First-principles data

PET-MAD-S 1.6 (machine-learned potential) run on BaGaSiF (P4/nmm) finished: average volume per atom = 21.9 Å^3/atom
SevenNet-0 (machine-learned potential) run on LuVO4 (Cmcm) finished: average volume per atom = 14.7 Å^3/atom [measured: LuVO4 (I41/amd): volume 12.80 Å³/atom (298 K, diffraction)]
DFT (PBEsol) run on NbTa3CN3 (P3m1) finished: average volume per atom = 10.8 Å^3/atom
MACE-MPA-0 (machine-learned potential) run on epsilon-Ag3Sn (Pmmn) finished: average volume per atom = 19.5 Å^3/atom [measured: volume 18.49 Å³/atom (diffraction)]
PET-MAD-S 1.6 (machine-learned potential) run on BaAu5 (F-43m) finished: average volume per atom = 21.7 Å^3/atom [measured: BaAu5 (P6/mmm): volume 21.23 Å³/atom (diffraction)]
CAM-B3LYP run on Ga4P2AsSb (P3m1), +2% uniaxial strain along [1-100] finished: average volume per atom = 23.3 Å^3/atom
r²SCAN+rVV10 run on ordered Mo0.25W0.75Te2 (P-6m2) finished: average volume per atom = 28.3 Å^3/atom
DFT (r2SCAN) run on Cd3STe2 (P6_3mc) finished: average volume per atom = 31.8 Å^3/atom
DFT (PBEsol) run on BeO2 (Pa-3), +1% biaxial strain in the (001) plane finished: average volume per atom = 6.6 Å^3/atom
DFT (r2SCAN) run on LiLa2CuO2S2 (P-4m2), +1.6% biaxial strain parallel to (100) finished: average volume per atom = 17.5 Å^3/atom
DFT (r2SCAN) run on ordered Ba0.5Sr0.5O (P4/mmm) finished: average volume per atom = 19.4 Å^3/atom
DFT (LDA) run on YHf2Al6 (P6/mmm) finished: average volume per atom = 17.7 Å^3/atom
rMS-RPBEl run on La3GeTe2 (P-3m1) finished: average volume per atom = 33.2 Å^3/atom
DFT (r2SCAN) run on ZnS (P63mc), at 10 GPa finished: average volume per atom = 17.7 Å^3/atom [measured: ZnS (16-layer polytype, P63mc) at ambient pressure: volume 19.78 Å³/atom (diffraction)]
DFT (r2SCAN) run on Fe3Ga (Immm), -1% uniaxial strain along [010] finished: average volume per atom = 12.2 Å^3/atom [measured: unstrained Fe3Ga (Pm-3m): volume 12.45 Å³/atom (diffraction)]
hybrid DFT (HSE06) run on ordered Sn0.5Ge0.5 (P-6m2) finished: average volume per atom = 28.8 Å^3/atom
r²SCAN+SOC run on WP2 (Cmc21) finished: average volume per atom = 14.8 Å^3/atom [measured: volume 14.64 Å³/atom (diffraction)]
SCAN+rVV10 run on BiSBr (P2_1/m) finished: average volume per atom = 30.1 Å^3/atom [measured: BiSBr (Pnma): volume 26.00 Å³/atom (diffraction)]
r²SCAN-L run on CaPd2Ge2 (I4/mmm) finished: average volume per atom = 19.0 Å^3/atom
r²SCAN+D4 run on Hg3ZnSe2Te2 (R3m) finished: average volume per atom = 30.3 Å^3/atom
rVV10 run on BiInSb2S6 (R3m) finished: average volume per atom = 25.0 Å^3/atom
DFT (r2SCAN) run on Ba4SrAu2S8 (I4/mmm) finished: average volume per atom = 27.2 Å^3/atom
r²SCAN+SOC run on B1 CdSe finished: average volume per atom = 23.0 Å^3/atom [measured: CdSe (P63mc): volume 28.05 Å³/atom (diffraction)]
r²SCAN+SOC run on ordered Sn3.5Si2.5C (R3m) finished: average volume per atom = 23.3 Å^3/atom
PET-OMat-S (machine-learned potential) run on Hf2Pt3 (I4/mmm) finished: average volume per atom = 17.9 Å^3/atom
DFT (PBEsol) run on In3Ga2AsP4 (Imm2) finished: average volume per atom = 23.7 Å^3/atom
DFT (LDA) run on 1T-TiSe2 finished: average volume per atom = 19.7 Å^3/atom [measured: volume 21.80 Å³/atom (diffraction)]
DFT (LDA) run on CaZn2PBr3 (Pm) finished: average volume per atom = 25.4 Å^3/atom
DFT (r2SCAN) run on LaAuO3 (R-3c) finished: average volume per atom = 13.9 Å^3/atom [measured: LaAuO3 (Pbcm): volume 15.02 Å³/atom (diffraction)]
PET-MAD-S 1.6 (machine-learned potential) run on Ra4TeSeF4 (Cmmm) finished: average volume per atom = 29.3 Å^3/atom
HSEsol run on Zr2TiNb6 (Fmmm), external pressure of 6 GPa finished: average volume per atom = 17.8 Å^3/atom
rVV10+U run on Ti4ZnInP2 (P-6m2) finished: average volume per atom = 18.2 Å^3/atom